Ge3 O8 Zr1 (Cmmm); r2SCAN+rVV10; volume 10.1 Å³ per atom
CoPt2Ni9 intermetallic (P4/mmm); EAM (force field); volume 11.3 Å³ per atom
rock-salt lanthanum monosulfide, at a pressure of 2 GPa; r2SCAN+D4; volume 24.7 Å³ per atom [expt.: LaS (Fm-3m) at ambient pressure: volume = 25.08 Å³/atom (diffraction)]
LaRh3 (R-3m), -2% uniaxial strain along [11-20]; PET-OMat-S (machine-learned potential); volume 18.3 Å³ per atom [expt.: unstrained LaRh3 (R-3m): volume = 18.06 Å³/atom (diffraction)]